First-principles data

crystal  space group  system  functional  remark  result  experiment
rutile-type ZrO2  P42/mnm  at 6 GPa  r²SCAN  -  lowest optical phonon at the zone centre (negative if imaginary) 85.16 cm⁻¹; mean lattice thermal conductivity at 300 K 20.40 W/(m K); lattice thermal conductivity across the c axis at 300 K 18.29 W/(m K); lattice thermal conductivity along the c axis at 300 K 24.63 W/(m K); mean lattice thermal conductivity at 300 K with a single isotope of each element 20.70 W/(m K)  ZrO2 (phase not stated) at ambient pressure: thermal conductivity 2 W/(m K) (typical value), thermal conductivity 1.97 W/(m K), thermal conductivity 1.98 W/(m K) (ceramic)
Hf4Mo  I4/m  -  GGA-PBEsol  -  lowest optical phonon at the zone centre (negative if imaginary) 52.09 cm⁻¹  -
CsNa2LaCl6  R3  on the lattice of CsNa2YCl6  GGA-PBEsol  -  lowest optical phonon at the zone centre (negative if imaginary) 43.10 cm⁻¹; mean electronic relative permittivity 2.792; long-wavelength refractive index (mean over directions) 1.671; birefringence (extraordinary less ordinary index) -0.012  -
BeMgSe2  I-42d  -  GGA-PBEsol  -  lowest optical phonon at the zone centre (negative if imaginary) 90.14 cm⁻¹; mean electronic relative permittivity 5.545; mean lattice thermal conductivity at 300 K 15.03 W/(m K); lattice thermal conductivity across the c axis at 300 K 15.55 W/(m K); lattice thermal conductivity along the c axis at 300 K 13.98 W/(m K); mean lattice thermal conductivity at 300 K with a single isotope of each element 16.35 W/(m K)  -
HfSn2O6  P-31m  on the lattice of HfPt2O6  r²SCAN  -  lowest optical phonon at the zone centre (negative if imaginary) 91.59 cm⁻¹; mean electronic relative permittivity 4.129; long-wavelength refractive index (mean over directions) 2.032; birefringence (extraordinary less ordinary index) -0.082  -
Ag2AuIn  F-43m  -  GGA-PBEsol  -  lowest optical phonon at the zone centre (negative if imaginary) 91.06 cm⁻¹  -
27R-SiC  R3m  (0001) biaxial strain, ε = -1.6%  GGA-PBEsol  -  lowest optical phonon at the zone centre (negative if imaginary) 98.02 cm⁻¹; mean electronic relative permittivity 7.136; long-wavelength refractive index (mean over directions) 2.671; birefringence (extraordinary less ordinary index) 0.080  unstrained SiC (6-layer polytype, P63mc): size of the birefringence 0.043 (at 589 nm, Thibault's sodium-light value); unstrained SiC (moissanite, P63mc): refractive index 2.69 (single crystal); unstrained SiC (phase not stated): electronic permittivity 6.7 (table mostly at 300 K)
Pd3Si2  R-3m  (0001) biaxial strain, ε = -1.2%  r²SCAN  -  lowest optical phonon at the zone centre (negative if imaginary) 59.47 cm⁻¹  -
VNO5  P4/nmm  -  rVV10  -  lowest optical phonon at the zone centre (negative if imaginary) -146.0 cm⁻¹  -
In2SnPb  I-4m2  +1% [010] uniaxial strain  PET-OMAD-S (machine-learned potential)  doubtful: it relaxed to a cell whose proportions differ from the given one's by over 8%  lowest optical phonon at the zone centre (negative if imaginary) 49.00 cm⁻¹  -
SrLa2S2H4  I4/mmm  -  SevenNet-0 (machine-learned potential)  -  lowest optical phonon at the zone centre (negative if imaginary) 59.01 cm⁻¹  -
Mg2PbSiP4  I-4  with the lattice vectors of Mg2PbSiAs4  PET-OMat-S (machine-learned potential)  -  lowest optical phonon at the zone centre (negative if imaginary) 96.47 cm⁻¹  -